{"formula": "nickel ruthenium germanide NiRuGe2", "sg": "P21/m", "xc": "HISS+SOC", "calculated band gap [eV]": 0.00}
{"formula": "AlYCu2 intermetallic", "sg": "Fm-3m", "xc": "WC", "calculated band gap [eV]": 0.00}
{"formula": "TaO2", "sg": "Fmm2", "xc": "HSE06+D3(BJ)", "calculated band gap [eV]": 0.00, "experiment": "TaO2 (P42/mnm): band gap = 0.3 eV (film, spectroscopic ellipsometry)"}
{"formula": "C18H16Cl2N4Pd", "sg": "P-1", "xc": "DFT (LDA)", "calculated band gap [eV]": 2.38}
{"formula": "cubic NiP2", "sg": "Pa-3", "xc": "HSE03", "calculated band gap [eV]": 0.00, "experiment": "NiP2 (monoclinic, C2/c): band gap = 0.5 eV (polycrystal, thermal gap extrapolated to 0 K, resistivity vs temperature)"}
{"formula": "4H-zinc monosulfide", "case": "(11-20) in-plane biaxial strain of +1%", "xc": "evGW@r2SCAN", "calculated band gap [eV]": 3.87, "experiment": "unstrained ZnS (4H, P63mc): band gap = 3.85 eV"}
{"formula": "Cs2LiCrH6", "sg": "P-3m1", "case": "on the lattice of Rb2LiCrH6", "xc": "DFT-HSE06", "calculated band gap [eV]": 4.84}
{"formula": "BaSrCrSnO6", "sg": "F-43m", "case": "(001) in-plane biaxial strain of +1.5%", "xc": "DFT-PBEsol", "calculated band gap [eV]": 0.00}
{"formula": "InGa3Al2As2Sb4", "sg": "P1", "case": "P1 configuration, 50% heteroatomic pairs", "xc": "DFT-HSE06", "calculated band gap [eV]": 0.99}
{"formula": "bismuth orthoniobate (BiNbO4)", "sg": "Cmc21", "case": "uniaxially strained by -2% along [010]", "xc": "DFT-PBEsol", "calculated band gap [eV]": 2.30, "experiment": "unstrained BiNbO4 (phase not stated): band gap = 3.5 eV"}
{"formula": "calcium zirconium tungsten oxide CaZrWO6", "sg": "P312", "xc": "MS2", "calculated band gap [eV]": 3.67}
{"formula": "Hf2MnIr2NiAl2", "sg": "P-4m2", "xc": "DFT-HSE06", "calculated band gap [eV]": 0.00}
{"formula": "silver cadmium aluminum sulfide AgCd2AlS4", "sg": "I-42m", "xc": "r2SCAN+D3(BJ)", "calculated band gap [eV]": 1.78}
{"formula": "spinel magnesium orthogermanate", "xc": "r2SCAN+D3(BJ)", "calculated band gap [eV]": 4.12, "experiment": "Mg2GeO4 (spinel, Fd-3m): optical gap = 5.1 eV (film, spectroscopic ellipsometry)"}
{"formula": "titanium ruthenium aluminum carbide Ti4RuAlC2", "sg": "P-6m2", "case": "at the lattice parameters of Zr4RuAlC2", "xc": "SCAN", "calculated band gap [eV]": 0.00}
{"formula": "Rb2HgSe2", "sg": "C2/m", "case": "on the lattice of Cs2HgSe2", "xc": "r2SCAN0", "calculated band gap [eV]": 3.22}
{"formula": "Ta2V4FeIr intermetallic", "sg": "Pm", "xc": "BLYP", "calculated band gap [eV]": 0.00}
{"formula": "ruthenium gallium chloride RuGaCl6", "sg": "R-3", "xc": "DFT-HSE06", "calculated band gap [eV]": 1.64}
{"formula": "lanthanum molybdenum nitride LaMoN3", "sg": "Ama2", "case": "at the lattice parameters of YMoN3", "xc": "rSCAN", "calculated band gap [eV]": 1.36}
{"formula": "CePt", "sg": "Pm-3m", "xc": "WC", "calculated band gap [eV]": 0.00, "experiment": "CePt (CrB type, Cmcm): band gap = 0 eV (a metal, no gap)"}
{"formula": "C12H10Cl2ZnN2O4", "sg": "P-1", "case": "+3% uniaxial strain along [100]", "xc": "DD-PBE0", "calculated band gap [eV]": 5.42}
{"formula": "cubic double perovskite barium magnesium tungstate", "xc": "DFT-HSE06", "calculated band gap [eV]": 4.28}
{"formula": "zirconium cobalt nickel silicide Zr4Co3NiSi4", "sg": "Pm", "case": "shear strain of +0.75% between the [010] and [001] directions", "xc": "vdW-DF-cx", "calculated band gap [eV]": 0.00}
{"formula": "TlBiSTe", "sg": "R3m", "case": "at the lattice parameters of KBiSTe", "xc": "DFT-HSE06", "calculated band gap [eV]": 1.06}
{"formula": "LaCuSeSO8", "sg": "P3m1", "xc": "GW (G0W0@r2SCAN)", "calculated band gap [eV]": 2.36}
{"formula": "Mg5Sc3 intermetallic", "sg": "I4/mmm", "xc": "BLYP", "calculated band gap [eV]": 0.00}
{"formula": "CdTeMoO6", "sg": "P21212", "case": "at the lattice parameters of CoTeMoO6", "xc": "r2SCAN+rVV10", "calculated band gap [eV]": 3.18, "experiment": "unstrained CdTeMoO6 (tetragonal, P-421m): band gap = 3.59 eV"}
{"formula": "MnPt6In", "sg": "P4/mmm", "case": "+5.4% shear strain between [110] and [001]", "xc": "DFT-PBEsol", "calculated band gap [eV]": 0.00}
{"formula": "C7H8O2Te", "sg": "P-1", "case": "+1.5% uniaxial strain along [010]", "xc": "DFT (LDA)", "calculated band gap [eV]": 2.05}
{"formula": "CsFeI3", "sg": "P63/mmc", "case": "no spin", "xc": "HISS", "calculated band gap [eV]": 3.82}
{"formula": "2H-BaNiO3", "sg": "P63/mmc", "case": "-2% biaxial strain in the (11-20) plane", "xc": "DFT-HSE06", "calculated band gap [eV]": 3.22}
{"formula": "sodium silver hafnium telluride NaAg3HfTe4", "sg": "P-43m", "case": "uniaxially strained by +1.6% along [001]", "xc": "GLLB-SC", "calculated band gap [eV]": 2.55}